First-principles data

Pb5S2I6 (space group C2/m) by r²SCAN0 -> calculated direct gap Eg^dir 3.39 eV; vs measured: optical gap = 2.0 eV (single crystal, 298 K, approximate value, reflectance)
Heusler Ru2TiSn (space group Fm-3m) by BEEF-vdW -> formation energy -0.57 eV/atom
rhombohedral bismuth by r²SCAN0 -> a-axis lattice constant 4.463 Å, unit cell dimension c 12.779 Å; vs measured: a = 4.55, c = 11.86 Å (trigonal)
B1 potassium chloride by BLYP -> formation energy -2.08 eV/atom; vs measured: formation enthalpy = -436.5 kJ/mol (298 K)
monoclinic tungsten trioxide (space group P2_1/c) by HSE06, corrected for spin-orbit coupling -> formation energy -2.11 eV/atom; vs measured: formation enthalpy = -201.45 kcal/mol, or -2.1839 eV/atom (298 K, yellow form)
PbB4O7 (lead tetraborate) (space group Pmn2_1) by DFT-LDA -> volume 8.3 Å^3/atom; vs measured: volume = 8.58 Å³/atom (293 K, diffraction)
Nb3Se5Cl7 (space group P2_1/m) by r²SCAN -> a-axis lattice constant 8.030 Å, unit cell dimension c 8.349 Å, β 108.33 deg
K2Hg3Sn2S8 (space group Aea2), geometry optimized at the r²SCAN+rVV10 level by G₀W₀@r²SCAN, plus r²SCAN's shift by spin-orbit coupling -> calculated direct gap Eg^dir 3.22 eV